GaIn3Se3S (P3m1, #156), (0001)-plane biaxial strain: +2.4%, cell clamped out of plane by PBE+D3(BJ) → mean distance to the nearest neighbour 2.612 Å, shortest distance from S to its first shell of neighbours 2.569 Å, longest distance from S to its first shell of neighbours 2.569 Å
BaSr2Sn3O9 (P-3m1) by hybrid DFT (HSE06) → theoretical band gap 2.46 eV
B2 AlNi (Pm-3m, #221), -0.8% isotropic strain within the (110) plane by DFT (PBEsol) → theoretical band gap 0.00 eV [measured: unstrained AlNi (CsCl structure, Pm-3m): band gap 0 eV (metallic, no gap)]
InY3N4 (R-3m, #166), -2.4% isotropic strain within the (0001) plane by DFT (PBE) → strain normal to the (0001) plane 1.275 %
ZnPt5Si (P4/mmm, #123) by MACE-MPA-0 (machine-learned potential) → volume 15.4 Å³/atom
Re3NbS4Te4 (R3m, #160) by DFT (r2SCAN) → formation energy -0.57 eV/atom
Ge5SiN8 (Pm, #6), uniaxial ε_[010] = +2.25%, ε⊥ = 0 by DFT (PBE) → mean distance to the nearest neighbour 1.831 Å, shortest distance from Si to its first shell of neighbours 1.752 Å, longest distance from Si to its first shell of neighbours 1.818 Å
VF2 (P42/mnm) by DFT (PBEsol) → volume 12.1 Å³/atom [measured: volume 12.44 Å³/atom (diffraction)]